- Ru2CoNiAl4 [R-3m, No. 166], +3.6% uniaxial strain along [0001]: DFT (PBE) near-Fermi-level density of states (DOS, window half-width ≈ 0.2 eV) 0.225 states/eV per atom, strain energy 13.64 meV atom⁻¹, axial stress under uniaxial loading (tensile positive) 9.162 GPa
- InBPAs [P3m1, No. 156]: PET-OMAD-S (machine-learned potential) V/N 19.1 Å3/atom
- ScAl3C3 [P63/mmc, No. 194], -0.5% uniaxial strain along [0001]: r2SCAN meta-GGA computed band gap Eg 0.25 eV
- TiMn2 Laves phase, -1.2% biaxial strain in the (0001) plane: DFT (PBE) lattice strain Δd/d0 of the (0001) planes 1.112 %
- FeSi-type RuSi [P213], -2.25% biaxial strain in the (001) plane: DFT (PBE) strain energy 12.76 meV atom⁻¹, mean in-plane stress (negative in compression) -6.843 GPa
- Co3PdPt2 [P3m1, No. 156], on the lattice of Co3PdNi2: DFT (PBEsol) spin polarization near the Fermi level -48.79 %, largest single-site spin moment (m_max) 1.854 μB
- ScGe2SbS5, sheet, +1% uniaxial strain along a shortest lattice vector: HSE06 hybrid DFT (remark: doubtful) E_vac − E_VBM 6.85 eV
- CdSbS3 [C2/m, No. 12]: optB88-vdW V/N 25.0 Å3/atom
- TaWCo3Cu [R3m, No. 160], +0.5% biaxial strain in the (0001) plane: DFT-LDA unit cell dimension a 4.710 angstrom, unit-cell edge length c 11.19 angstrom, theoretical density 14.02 g/cm³, average nearest-neighbor distance ⟨dNN⟩ 2.429 angstrom, min. Cu–1NN distance 2.304 angstrom, longest Cu bond length in the first coordination shell 2.312 angstrom
- K10N3I [P-6m2, No. 187], +1.2% uniaxial strain along [0001]: CHGNet 0.3.0+D3(BJ) (machine-learned potential) V/N 35.3 Å3/atom
- ordered GaP0.4As0.6 [R3m, No. 160], +0.75% uniaxial strain along [11-20]: PBE+D3(BJ) directionally averaged hole effective mass (harmonic mean) 0.125 m_0
- Ti3Nb3Al2C4 [P3m1, No. 156], -1% uniaxial strain along [11-20]: DFT (PBEsol) V/N 12.7 Å3/atom
- ZrWMo2N4 [P2/m, No. 10], -1.5% uniaxial strain along [010]: r2SCAN meta-GGA unit cell dimension a 5.027 angstrom, lattice parameter b 2.881 angstrom, unit-cell edge length c 5.789 angstrom, theoretical density 10.36 g/cm³, average nearest-neighbor distance ⟨dNN⟩ 2.180 angstrom, min. Mo–1NN distance 2.186 angstrom
- BiNbC2 [R3m, No. 160]: PBE+D3(BJ) V/N 18.3 Å3/atom
- LiRu3S6 [P-3m1]: DFT-LDA near-Fermi-level density of states (DOS, window half-width ≈ 0.2 eV) 1.124 states/eV per atom, largest single-site spin moment (m_max) 0.002 μB
- GaAl2N3 [Cm]: HSE06@PBE computed band gap Eg 4.47 eV; vs observed: GaAl2N3 (alloy, P63mc): band gap = 4.87 eV (film, optical transmittance and reflectance)
- Ba3Ti2SnO9 [Cmmm, No. 65], -1% biaxial strain in the (001) plane: MACE-MPA-0 (machine-learned potential) V/N 13.4 Å3/atom
- Mn3Al2Ge4O14 [P321, No. 150]: PBE+U largest single-site spin moment (m_max) 4.670 μB
- PbRu2SnO6 [P4/mmm, No. 123]: MACE-MPA-0 (machine-learned potential) V/N 12.8 Å3/atom
- ordered Sn0.5Si0.25Ge0.25O2 [Pmmm, No. 47], +1% uniaxial strain along [100]: PET-MAD-S 1.6+D3(BJ) (machine-learned potential) strain energy 1.181 meV atom⁻¹, axial stress under uniaxial loading (tensile positive) 3.634 GPa
- Na3VAs2Cl2 [Fmm2, No. 42], at 2 GPa: vdW-DF-cx V/N 22.6 Å3/atom
- γ-Ge3N4 [Fd-3m], -1.5% uniaxial strain along [001]: PET-OMAD-S (machine-learned potential) V/N 9.9 Å3/atom
- CdPbTe2 [P3m1, No. 156]: DFT (PBEsol) (remark: doubtful) directionally averaged hole effective mass (harmonic mean) 0.438 m_0
- Mo4SSe7 [Cm], at 4 GPa: PBE+D3(BJ) (remark: doubtful) CBM effective mass 0.46 m_0
- Cs2AuInCl6 [P4/mmm]: DFT (PBEsol) theoretical density 4.605 g/cm³, average nearest-neighbor distance ⟨dNN⟩ 2.746 angstrom, unit cell dimension a 5.140 angstrom, unit-cell edge length c 10.79 angstrom, mean bond length between the Cl site and its 2 nearest neighbours 2.612 angstrom
- ordered Al0.5Ga0.5P0.5As0.5 [Pmc21, No. 26], at 1.5 GPa: DFT (PBEsol) (remark: doubtful) static dielectric constant κ 12.1
- ordered SnS0.5SeTe0.5 [P3m1, No. 156], at 6 GPa: DFT-LDA near-Fermi-level density of states (DOS, window half-width ≈ 0.2 eV) 0.515 states/eV per atom
- YAlN2 [P4/mmm, No. 123]: r2SCAN meta-GGA directionally averaged hole effective mass (harmonic mean) 0.296 m_0
- tin(IV) oxide (SnO2) [Fd-3m, No. 227]: DFT (PBEsol) lowest zone-centre optic mode frequency (negative when imaginary) -124.7 cm^-1, average high-frequency dielectric constant 2.703; vs observed: SnO2 (rutile, P42/mnm): electronic permittivity = 3.9
- BaLaPd4As4 [C2/m, No. 12]: DFT (PBEsol) V/N 19.7 Å3/atom
- Ta2N2PBr [Pc, No. 7]: DFT (PBE) ΔHf -0.64 eV per atom
- CsBaI3 [Pnma, No. 62], -0.75% uniaxial strain along [001]: HSE06@PBE computed Eg (direct) 4.710 eV